elemental nitrogen (space group R-3c, rhombohedral), +3.6% shear strain between [1-100] and [11-20]
functional: MGGAC
theoretical energy gap: 8.2 eV
expt.: N2 (Pa-3): optical gap 8.5 eV (film, 6 K, VUV absorption)

C₂₂H₁₇N (space group C2, monoclinic), at 3 GPa
functional: TPSSh
theoretical direct band gap: 3.445 eV

Sb₃Te₄ (space group R-3m, rhombohedral), at 4.5 GPa
functional: r2SCAN+rVV10
mean density of states in a window of roughly ±0.2 eV centred on EF: 0.438 states/eV per atom

ErRu₂GeC (space group Cmcm, orthorhombic)
functional: PET-OMat-S (machine-learned potential)
formation energy per atom: -0.5 eV atom⁻¹

SbGa₂NAs₂ (space group Imm2, orthorhombic)
functional: GAM
atomic volume: 23 Å³ per atom

Mn₅Ru (space group P-62m, hexagonal)
functional: PET-OMat-S (machine-learned potential)
stiffness matrix element C44: 99.54 GPa
Poisson's ratio νH in the Hill approximation: 0.304
polycrystalline longitudinal elastic wave velocity vl: 6.265 km/s
shear sound speed (polycrystalline): 3.327 km/s
elastic-constant Debye temperature TD: 494.4 K

PtCo₅Ni₄ (space group P3m1, trigonal)
functional: PBEsol
atomic volume: 11 Å³ per atom

Mn₃SnN (space group Cmcm, orthorhombic)
functional: r2SCAN
remark: doubtful: it relaxed to a cell whose proportions differ from the given one's by over 8%
incompressibility: 49 GPa